DFT results

Within SevenNet-l3i5 (machine-learned potential), AlTl2NaF6 (Fm-3m) is found to have a longitudinal sound velocity vl (polycrystalline) of 3.215 km/s, a polycrystalline shear wave velocity of 1.646 km/s and an elastic Debye temperature θD of 221.8 K.

Au2CaGeS4 (I222) was studied in GW (G0W0@HSE06), where its calculated smallest valence-to-conduction band gap at the same k-point equals 3.047 eV.

As measured, unstrained PtTi3 (Pm-3n) has a band gap of 0 eV (a metal, no gap). PtTi3 (Pm-3n) (+1.5% shear, axes [001] and [110]) was studied in HSE06, where its calculated E_gap equals 0.00 eV.

PbAg2S3 (Cmc21) was studied in SevenNet-0 (machine-learned potential), where its atomic volume equals 25.9 Å³ per atom.

Al4CuCo (R-3m) was studied in HSE06 (remark: without LO-TO splitting), where its maximum zone-center phonon frequency (no LO-TO splitting) equals 331 cm-1.

CaLaNi2Si4 (Amm2) (+3% biaxial strain in the (100) plane) was studied in PBEsol, where its average DOS within approximately ±0.2 eV of the Fermi level equals 0.437 states/eV per atom, its E(ε) − E(0) equals 17.69 meV atom⁻¹ and its average of the two in-plane principal stresses (tension taken as positive) equals 5.309 GPa.

V2MnS6 (C2/m) was studied in rev-vdW-DF2, where its average DOS within approximately ±0.2 eV of the Fermi level equals 0.411 states/eV per atom, its spin polarisation in the vicinity of the Fermi level equals -36.06 % and its highest spin moment of any atom equals 1.716 μ_B.

Within r2SCAN, BaSr3Ag4Sb4 (C2/m) is found to have a mass density of 6.201 g/cc, an average nearest-neighbor distance ⟨dNN⟩ of 3.016 Å, a unit-cell edge length a of 19.54 Å, a length of lattice vector b of 4.803 Å, a c-axis length of 8.318 Å and a ∠(a, c) of the conventional cell of 115.2 deg.

Within PBEsol, RbGeO6I (P312) (remark: without LO-TO splitting) is found to have a maximum zone-center phonon frequency (no LO-TO splitting) of 685 cm-1.

Within PBEsol, CdSbO2I (P21/m) is found to have a unit-cell edge length a of 6.818 Å, a length of lattice vector b of 4.036 Å, a c-axis length of 7.637 Å, a mass density of 6.388 g/cc, an average nearest-neighbor distance ⟨dNN⟩ of 2.273 Å and a ∠(a, c) of the conventional cell of 103.5 deg.

BeGeSb2 (I-42d) was studied in r2SCAN (remark: doubtful: the gap is so narrow that the bands may be inverted), where its hole effective mass mh* harmonically averaged over directions equals 0.138 m0.

Within r2SCAN, In2RbCsI4 (C2) is found to have an average bond length from Cs to its 6 closest atoms of 3.767 Å and an average bond length from Rb to its 6 closest atoms of 3.735 Å.

Y4Se3O4 (Amm2) was studied in r2SCAN, where its formation energy from the elements equals -3.13 eV per atom.

Within PET-OMat-S (machine-learned potential), Pd5Mn (Cmmm) is found to have an atomic volume of 15.2 Å³ per atom.

Rb2AuCuSe2 (C2/m) (+2% uniaxial strain along [001]) was studied in r2SCAN (remark: without LO-TO splitting), where its maximum zone-center phonon frequency (no LO-TO splitting) equals 308 cm-1.

Ag3Pd2La (P6/mmm) was studied in HSE06, where its calculated E_gap equals 0.00 eV.